1. chalcopyrite copper thiogallate [No. 122], uniaxially strained by -2% along [110]: HSE06 computed Eg 2.25 eV [expt.: unstrained CuGaS2 (chalcopyrite, I-42d): band gap = 2.43 eV (direct)]
2. ReWMo2Se8 [Imm2]: GFN1-xTB (tight binding) (remark: doubtful: it relaxed to a cell whose proportions differ from the given one's by over 8%) computed Eg 0.00 eV
3. monoclinic Sc6P4SeS [No. 5]: vdW-DF3-opt1 computed Eg 0.00 eV
4. trigonal Ga2TeS [No. 164], P-3m1 ordering, 17% unlike pairs: evGW0@r²SCAN computed Eg 1.12 eV
5. rhombohedral ZnTiO3 (zinc metatitanate) [No. 148], R-3 ordering, 38% unlike pairs: DD-RSH-CAM computed Eg 5.21 eV [expt.: ZnTiO3 (rhombohedral, R-3): optical gap = 3.28 eV (direct Tauc plot, phase assigned within multiphase powder, diffuse reflectance Tauc plot)]
6. rhombohedral Sn2Ru3Nb2 [No. 160]: HSE06 computed Eg 0.72 eV
7. monoclinic Ni3Pd3Fe2 [No. 6], (001) biaxial strain, ε = +0.75%: PBEsol computed Eg 0.00 eV
8. C2F6O [P21/m]: HSE06+D3(BJ) computed Eg 6.21 eV
9. C6H6N2O5 [P21/c], at 4 GPa: r²SCAN+rVV10 computed Eg 2.91 eV
10. PbFCl-type bismuth(III) oxybromide, -4.5% biaxial strain in (001), no Poisson relaxation: MN15 computed Eg 4.96 eV [expt.: unstrained BiOBr (P4/nmm): band gap = 2.92 eV (experimental value quoted from Springer Materials)]
11. tetragonal PdNiBaP4 [No. 119], uniaxially strained by -1.5% along [100]: HSEsol computed Eg 0.00 eV
12. cubic SnS2 (stannic sulfide) [No. 227], under 1 GPa: B1WC computed Eg 2.16 eV [expt.: SnS2 (berndtite, P-3m1) at ambient pressure: band gap = 2.1 eV]
13. Ti4RuFe3 [I4/mmm], I4/mmm order with 42% unlike pairs: r2SCAN computed Eg 0.00 eV
14. hexagonal ZnTe (zinc telluride) [No. 181], (10-10) biaxial strain, ε = -3%: QSGW computed Eg 1.68 eV [expt.: unstrained ZnTe (zinc blende, F-43m): band gap = 2.25 eV]
15. SrMgSn2Se4 [P2/m]: M06-2X computed Eg 2.82 eV
16. Cd2HgZnTe4 [Cm]: r2SCAN computed Eg 0.74 eV
17. rhombohedral Mg5SSeTe3 [No. 160], uniaxially strained by +2.4% along [1-100]: HSE06 computed Eg 2.44 eV
18. tetragonal InCd2LiSe4 [No. 121]: HSE12s computed Eg 2.23 eV
19. In2BP2As [Cm]: MS0 computed Eg 0.51 eV
20. Cd4HgZnTe6 [P3m1]: GLLB-SC computed Eg 0.72 eV
21. monoclinic In3Ag7 [No. 12]: PBEsol computed Eg 0.00 eV
22. tetragonal Al4SnRhSc [No. 123], +1% biaxial strain in (100), no Poisson relaxation: HSE06 computed Eg 0.00 eV
23. orthorhombic PtCo5MoTa [No. 38]: HSE06 computed Eg 0.00 eV
24. orthorhombic TaScN2O [No. 69]: DD-RSH-CAM computed Eg 1.69 eV
25. rhombohedral LuSiO [No. 166]: B3LYP computed Eg 1.82 eV
26. rhombohedral BiSnSe3 [No. 148], (0001) biaxial strain, ε = -0.8%: HSE06+D3 computed Eg 0.71 eV
27. trigonal NiCo2TiSi5 [No. 156], uniaxially strained by +1.6% along [11-20]: HSE06 computed Eg 0.00 eV
28. tetragonal Zn2SiO4 (zinc orthosilicate) [No. 139]: r2SCAN computed Eg 2.29 eV [expt.: Zn2SiO4 (willemite, R-3): band gap = 5.4 eV]
29. trigonal Pt3Rh2Fe [No. 156]: optPBE-vdW computed Eg 0.00 eV
30. CuS [P63mc]: HSE06 computed Eg 0.00 eV
31. tetragonal CuFeTi2 [No. 123]: HISS computed Eg 0.00 eV
32. cubic TaHf [No. 221]: HSEsol computed Eg 0.00 eV